Calculated properties

Compound, Symmetry, System, Functional, Remark, ω_max(Γ) [cm⁻¹], measured
NbS₄Sn, "P6̄m2, hexagonal", -, rVV10, without LO-TO splitting, 354, -
N₃Sc₂Y, "P3̄m1, trigonal", +1% uniaxial strain along [0001], r²SCAN, without LO-TO splitting, 631, -
WC-type NV, -, -, GGA-PBEsol, without LO-TO splitting, 609, -
AlInSb₂, "P4̄m2, tetragonal", +1.5% shear strain between [001] and [110], GGA-PBE, without LO-TO splitting, 302, -
La4P2O3, P-6m2, -, MACE-MPA-0 (machine-learned potential), without LO-TO splitting, 446, -
HLiO, "R3m, rhombohedral", -1.5% uniaxial strain along [0001], GGA-PBEsol, without LO-TO splitting, 3537, "unstrained HLiO (P4/nmm): highest zone-centre phonon 3678 cm⁻¹ (powder, infrared absorption)"
Al₁₀TiW, "P312, trigonal", -, EAM (force field), without LO-TO splitting, 285, -
CNNb₂, "P3̄m1, trigonal", -, GGA-PBE, without LO-TO splitting, 704, -
GaInP₂, "P4̄m2, tetragonal", on the lattice of InGaAs2, vdW-DF2, without LO-TO splitting, 250, "unstrained GaInP2 (alloy, F-43m): highest zone-centre phonon 372 cm⁻¹ (infrared transmission)"
MgLi, Pm-3m, on the lattice of MgAu, DFT-LDA, without LO-TO splitting, 382, -
Co₄MnNi₃, "P4̄m2, tetragonal", -, PET-OMat-S (machine-learned potential), without LO-TO splitting, 270, -
AgAlSSe, "R3m, rhombohedral", -3% biaxial strain in the (0001) plane, GGA-PBEsol, without LO-TO splitting, 533, -